Compound & Space group & Case & Method & Remark & Result & experimental value \\
\hline
15R-SiC & - & -1.2% biaxial strain in the (0001) plane & PBEsol & - & average volume per atom 10.1 Å3/atom & unstrained SiC (P3m1): volume = 10.34 Å³/atom (diffraction) \\
spinel ZnCr2Se4 & - & - & PBE & - & largest single-site spin moment (m_max) 2.964 Bohr magnetons & ordered moment = 3 μB (for Cr, 4.2 K) \\
TiPb2C3 & P3m1 & - & MACE-MPA-0 (machine-learned potential) & - & heat of formation 1.12 eV/atom & - \\
ScNbO4 & P-4m2 & at 12 GPa & PBEsol & - & average volume per atom 9.8 Å3/atom & - \\
tetragonal TaVO5 & I4mm, no. 107 & - & PBE & - & average volume per atom 17.4 Å3/atom & TaVO5 (Pnma): volume = 16.19 Å³/atom (diffraction) \\
ordered Mo0.5W0.5S2 & - & ultrathin sheet, +1.5% uniaxial strain in its plane, at right angles to a shortest lattice vector & HSEsol & - & E_vac − E_CBM 4.13 eV & - \\
tetragonal LiLaW2Se8 & I-4, no. 82 & - & PBEsol & - & harmonic mean of the directional hole effective masses 0.895 m_0 & - \\
1T-SnS2 & - & at 4.5 GPa & PBE+D3(BJ) & - & a-axis length 3.616 Å; c-axis length 5.386 Å; calculated density 4.977 g/cc; average nearest-neighbour interatomic distance 2.556 Å; shortest center-to-vertex distance in the Sn coordination polyhedron 2.556 Å; largest Sn–ligand distance in the first coordination shell 2.556 Å & SnS2 (CdI2 type, P-3m1) at ambient pressure: a = 3.65, c = 5.89 Å; SnS2 (hexagonal, P-3m1) at ambient pressure: density = 4.5 g/cm³ \\
hexagonal VTaNb2N4 & P-6m2, no. 187 & P-6m2 order with 9% unlike pairs & LAK & doubtful: it includes the strain energy of another functional's geometry & energy difference ΔE with respect to the P3m1 arrangement having 9% dissimilar-atom pairs 0.087 meV per atom & - \\
trigonal WVN2 & P3m1, no. 156 & - & PET-OMat-S (machine-learned potential) & - & heat of formation -0.75 eV/atom & - \\
orthorhombic WMo2Si6 & C222, no. 21 & +1.5% biaxial strain in the (010) plane & SevenNet-0 (machine-learned potential) & - & average volume per atom 13.7 Å3/atom & - \\
Pb4Sn2S4TeSe & Amm2 & +0.5% biaxial strain in the (001) plane & PBE & - & a-axis length 6.068 Å; lattice constant b 6.073 Å; c-axis length 19.35 Å; calculated density 6.524 g/cc; average nearest-neighbour interatomic distance 2.825 Å; shortest center-to-vertex distance in the Se coordination polyhedron 3.013 Å & - \\